First-principles data

Ba2Mn2Sb3Bi (I4mm) by PET-OMat-S (machine-learned potential) -> lowest optical phonon at the zone centre (negative if imaginary) -110.6 cm⁻¹
alpha-Bi2SeO5, biaxially strained by -3% in the (100) plane by r2SCAN+D3(BJ) -> lattice constant a 11.64 Å, lattice constant b 15.79 Å, lattice constant c 5.318 Å, density 7.840 g/cm³, mean distance to the nearest neighbour 1.926 Å, shortest distance from O to its first shell of neighbours 1.704 Å; vs experiment: Bi2SeO5 (Aem2): a = 11.425, b = 16.244, c = 5.487 Å (293 K, diffraction, on the paper's own axes)
YMn6Sn6 (P6/mmm), -1.2% uniaxial strain along [0001] by WC -> magnetic moment 0.98 μB per atom
Ge3Si (P-4m2) by GGA-PBEsol -> lattice constant a 3.977 Å, lattice constant c 5.609 Å, density 4.604 g/cm³, mean distance to the nearest neighbour 2.424 Å, shortest distance from Si to its first shell of neighbours 2.415 Å, longest distance from Si to its first shell of neighbours 2.415 Å
MgZnO2 (P3m1) by GGA-PBE (remark: without LO-TO splitting) -> highest zone-center phonon 516 cm⁻¹
Pb2SnTiO6 (Fm-3m), -2.25% biaxial strain in the (001) plane by r2SCAN0 -> calculated band gap 5.17 eV
WNi (R-3m) by EAM (force field) (remark: without LO-TO splitting) -> highest zone-center phonon 243 cm⁻¹
Na2Nb2O3Te3 (R3m) by r2SCAN+D3(BJ) (remark: doubtful) -> density of states within about 0.2 eV of the Fermi level 0.357 states/eV per atom